Computed values

Within DFT-r2SCAN, a Pb_{Cu} center (site 1 of 2) in enargite-type Cu3SbS4 (1-in-12 replacement) is found to have a mean density of states in a window of roughly ±0.4 eV centred on E_F of 0.351 states/eV per atom.
Within DFT-HSE06, the (100) surface of Co7Ge3 [C2/m] (12.0 Å film) (remark: doubtful) is found to have a work function φ of 4.62 eV.
Within DFT-HSE06, a (010)-oriented surface of SnWS3Te [Imm2, #44] (slab thickness = 8.7 Å) (remark: doubtful: this k-mesh is coarse for a metal) is found to have an ionization potential (IP) of 5.00 eV.
Within DFT-HSE06, a (110)-oriented surface of NbTaTi2C4 [P4mm, #99] (slab thickness = 4.4 Å) (remark: doubtful: it includes the strain energy of another functional's geometry) is found to have a surface energy of 1.95 J/m2.
A Ge_{Al} center (site 1 of 3) in Al5Rh4Ta [P4/mmm, #123] (1-in-20 replacement) was studied in DFT-r2SCAN, where its a-axis length equals 2.954 Å, its c-axis lattice parameter equals 15.93 Å, its ⟨d_NN⟩ (dopant site, 8-fold coordination) equals 2.560 Å and its volumetric strain based on volume per atom equals 0.278 %.
A Se_{Cl} center (site 2 of 2) in Cs4Cl3Br [Cmmm, #65] (1-in-12 replacement) was studied in DFT-PBEsol, where its energy of substitution equals 3.36 eV.
A neutral Hf vacancy in HfMo2 [Fd-3m] (24-atom cell) was studied in DFT-r2SCAN, where its mean density of states in a window of roughly ±0.4 eV centred on E_F equals 0.748 states/eV per atom.
Cu2SiSeTe2 [Cmc21] was studied in DFT-HSE06, where its median optical transition energy E_med equals 4.013 eV.
A neutral Mo vacancy in NbMoS2Se2 [P-6m2] (24-atom cell, from the pure elements) was studied in r2SCAN+D3(BJ), where its ΔE_f equals 5.50 eV.
As substituting for N in Ba2PdCuN [P4/mmm] (1 in 6) was studied in PET-OMAD-S (machine-learned potential), where its energy of substitution equals 0.68 eV.
A 2D sheet of GaInS3 [Cmc2_1, #36] (thickness of 2 layers) was studied in r2SCAN+D3(BJ), where its harmonic average of the effective mass of holes over crystal directions equals 1.615 mₑ.
Mg substituting for W in WRh3 [P63/mmc] (1 in 6) was studied in DFT-r2SCAN, where its a-axis length equals 5.455 Å, its c-axis lattice parameter equals 4.362 Å, its ⟨d_NN⟩ (dopant site, 12-fold coordination) equals 2.741 Å and its volumetric strain based on volume per atom equals 0.105 %.
A neutral Sr interstitial in Sr3Mg4Y [P4/mmm] (32-atom cell, from the pure elements) was studied in SCAN (remark: doubtful: it includes the strain energy of another functional's geometry), where its ΔE_f equals 2.29 eV.
HgAg2SeI2 [Cmc2_1, #36] was studied in mBJ, where its harmonic average of the effective mass of holes over crystal directions equals 4.149 mₑ.
Within HSE12, a (11-20)-oriented surface of ZnNiBe6 [R-3m, #166] (slab thickness = 3.7 Å) is found to have a mean density of states in a window of roughly ±0.2 eV centred on E_F of 0.271 states/eV per atom.
A Cr_{Sn}^× center in Fe2CrCSn [P4/mmm, #123] (30-atom cell, chemical potentials of the pure elements) was studied in DFT-r2SCAN (remark: doubtful: the cell may not be fully relaxed), where its ΔE_f equals 0.06 eV.
Se substituting for F (next to 1 Hf and 1 Li) in Li2CaHfF8 [I-4] (1 in 32) was studied in DFT-HSE06, where its a-axis length equals 5.197 Å, its c-axis lattice parameter equals 10.59 Å, its ⟨d_NN⟩ (dopant site, 2-fold coordination) equals 2.487 Å and its volumetric strain based on volume per atom equals 3.678 %.
AlCuFeTi [F-43m, #216] was studied in DFT-HSE06 (remark: doubtful: it includes the strain energy of another functional's geometry), where its E_f equals 0.00 eV per atom.
Within LDA (VWN), IrTi [Cmcm, #63] is found to have a computed VBM–CBM gap of 0.00 eV. Experimentally, IrTi (phase not stated) has a band gap of 0 eV (a metal, no gap).
ZnNbF6 [P312] was studied in DFT-r2SCAN, where its mean density of states in a window of roughly ±0.2 eV centred on E_F equals 1.549 states/eV per atom.
The (001) surface of MgLa3Al [Cmcm] (8.2 Å film) was studied in DFT-HSE06, where its computed VBM–CBM gap equals 0.00 eV.
Within DFT-HSE06, ZnBaO2 [P3_121, #152] is found to have a modulus of rigidity (Hill average) of 37.17 GPa, a VRH-averaged elastic modulus E of 98.23 GPa, a C11 of 140.6 GPa, a C12 of 73.27 GPa, a C13 of 66.32 GPa and a C33 of 132.6 GPa.
Within DFT-PBEsol, HgCdTe2 [Pnma, #62] is found to have an atomic volume of 40.2 A^3/atom.
Within DFT-r2SCAN, a Ge_{P} center in CrLaP2O8 [P-3, #147] (1-in-6 replacement) is found to have an a-axis length of 4.900 Å, a c-axis lattice parameter of 6.907 Å, a ⟨d_NN⟩ (dopant site, 4-fold coordination) of 1.738 Å and a volumetric strain based on volume per atom of 0.587 %.
Within DFT-r2SCAN, a (11-20)-oriented surface of PtKF6 [R-3m, #166] (slab thickness = 11.4 Å) is found to have an average distance from each atom to its closest neighbor of 2.004 Å, a film thickness (nucleus to nucleus) of 10.24 Å and a minimum distance between any two atoms of 1.887 Å.
A neutral P vacancy in BeSnPAs [Cc] (32-atom cell, from the pure elements) was studied in DFT-r2SCAN, where its ΔE_f equals 2.17 eV.
Within DFT-PBEsol, Zn7Ti3Sc3 [R3m, #160] is found to have an E_f of -0.20 eV per atom.
A neutral Zr-on-Cr antisite in ZrTi3CrC5 [R3m] (40-atom cell, from the pure elements) was studied in PET-OMat-S (machine-learned potential), where its ΔE_f equals -1.21 eV.
Within v2-sregTM, the (100) surface of NbRh5 [Cmmm] (5.7 Å film) is found to have a work function φ of 4.80 eV.
Within HSEsol, a Pt_{Ir} center in IrCaO4 [P2_1/c, #14] (1-in-4 replacement) is found to have a net spin magnetic moment per cell of 3 μB and a maximum site-projected spin moment of 1.142 μB.
TiZrHf2N4 [R-3m, #166] was studied in DFT-PBEsol, where its mean density of states in a window of roughly ±0.4 eV centred on E_F equals 0.332 states/eV per atom.
PdMn [P4/mmm, #123] was studied in SevenNet-l3i5 (machine-learned potential) (remark: not the ground state), where its atomic volume equals 15.3 A^3/atom. Measurements on it find a volume of 14.84 Å³/atom (diffraction).